Calculated properties

| crystal | symmetry | case | theory | remark | result | experiment |
|---|---|---|---|---|---|---|
| In2CaO4 | Fd-3m, no. 227 | - | a fit to the RPA's screening (on r2SCAN's bands) | - | range-separation parameter 1.37 Å⁻¹ | - |
| Ga2Mg3Te4O18 (01-15) | R32, no. 155 | - | r²SCAN | may be polar | surface formation energy 1.10 J m-2 | - |
| Ag2S | P2_12_12_1, no. 19 | - | r²SCAN | - | mean atomic volume 18.3 A^3/atom | Ag2S (P21/c): volume = 17.97 Å³/atom (diffraction) |
| Cu5Ni2Zr2 | C2/m, no. 12 | - | GGA-PBEsol | - | mass density 8.65 g/cm3; E_compound − E_competing phases 3 meV/atom; electronic DOS g(E_F) 0.63 per eV per atom | - |
| V6Ni4Ca5O24 | I4_122, no. 98 | - | HSE | - | mean atomic volume 12.1 A^3/atom | - |
| chalcopyrite CdSiAs2 | - | H interstitial (H(i)) | the study of a defect (r2SCAN, against HSE06's band edges) | - | formation energy of the defect with the Fermi level at mid-gap, under growth conditions that favour it 1.66 eV | - |
| AlRe4Ta3 (101) | I4/mmm, no. 139 | - | r²SCAN | - | surface formation energy 3.41 J m-2 | - |
| V3NiO6 | Ia-3, no. 206 | - | r²SCAN | - | largest site-resolved magnetic moment 1.59 μB; magnetization 0.35 T; magnitude of the spin polarisation P at the Fermi energy 100 %; min(E_non-FM) − E_FM -31 meV per magnetic atom | - |
| TiNaKGeO5 | P1, no. 1 | - | HSE | - | theoretical bandgap energy 5.44 eV | - |
| Cd4Hf3B4 | R-3m, no. 166 | - | r²SCAN | - | mean atomic volume 15.0 A^3/atom | - |
| TaKN2 | Cmce, no. 64 | - | r²SCAN | - | theoretical bandgap energy 2.24 eV | TaKN2 (Pbca): band gap = 2.5 eV (powder, diffuse reflectance) |
| Ni5Ca | P6/mmm, no. 191 | - | r²SCAN | - | mean atomic volume 13.4 A^3/atom | - |
| Ag4AuRu3S8O32 (011) | P-1, no. 2 | - | r²SCAN | perhaps lowered by a distortion | surface formation energy 0.36 J m-2 | - |
| IrCu2Zn | C2/m | (001) surface, slab: large | the study of adsorption in BEEF-vdW (on RPBE's structures) | - | BEEF-vdW ensemble uncertainty in the O adsorption energy 0.26 eV; Bayesian error estimate for the CO adsorption energy (BEEF-vdW) 0.11 eV; BEEF-vdW ensemble uncertainty in the adsorption energy difference between O and CO 0.24 eV | - |
| BaTlI3 | Pnma, no. 62 | - | r²SCAN | - | G 7 GPa; Young's modulus (Y) 17 GPa | - |
| WMg3N4 (010) | Pmn2_1, no. 31 | - | band alignment in G0W0 (on r2SCAN's bands) | about 1.5 eV less on a face of like energy | IP (G0W0, most stable surface) 7.30 eV; electron affinity from one-shot GW 2.38 eV | - |
| Ta4Mo3Os | Pmmm | (010) surface | r²SCAN | - | surface formation energy 3.04 J m-2 | - |
| PtCd23Se24 | P-1, no. 2 | - | HSE | - | formation energy -0.60 eV atom⁻¹ | - |
| BeZnSe2 (120) | Pna2_1, no. 33 | - | r²SCAN | - | surface formation energy 0.43 J m-2 | - |
| Ti2HfC2As | P6_3/mmc, no. 194 | - | r²SCAN | - | mass density 7.92 g/cm3; E_compound − E_competing phases -5 meV/atom; E_coh 6.69 eV atom⁻¹; electronic DOS g(E_F) 0.41 per eV per atom | - |
| InAsO4 | C2/m, no. 12 | - | r2SCAN+rVV10, averaged at 300 K | - | average effective mass of holes 4.15 m_e | - |
| zinc-blende RuC | - | - | HSE | - | theoretical minimum vertical gap between the valence and conduction bands 1.75 eV; theoretical electronic band gap E_g with SOC included 1.24 eV | - |
| Mo13N24 | R-3m, no. 166 | - | r2SCAN+rVV10 | - | formation energy -0.51 eV atom⁻¹ | - |
| AlMg2CuTe4 | I-4, no. 82 | - | r2SCAN+rVV10 | - | G 18 GPa; Young's modulus (Y) 48 GPa | - |
| Co3Sn4 | C2/m | - | r²SCAN | another defect is cheaper | E_form of the lowest-energy stoichiometric antisite pair 1.93 eV | - |
| LiSi6N4 | Cc, no. 9 | neutral N vacancy (V(N)) | r²SCAN | - | net moment change per monovacancy (ΔM_vac) 0.00 μB | - |
| HfCrMnO7 | P-3, no. 147 | - | r²SCAN | - | mean atomic volume 12.5 A^3/atom | - |
| TaBiO5 | P-1, no. 2 | - | r²SCAN | - | G 67 GPa; Young's modulus (Y) 170 GPa | - |
| CrGdAs30Te16Se32 | Cm, no. 8 | - | r2SCAN+rVV10 | - | formation energy -0.16 eV atom⁻¹ | - |
| Th2N2Po | I4/mmm, no. 139 | - | r²SCAN | - | theoretical bandgap energy 1.85 eV | - |
| La4Si2O8NF (10-1) | P2_1, no. 4 | - | r²SCAN | - | surface formation energy 0.95 J m-2 | - |
| TlInCl2 | P213 | (110) surface | r²SCAN | - | surface formation energy 0.15 J m-2 | - |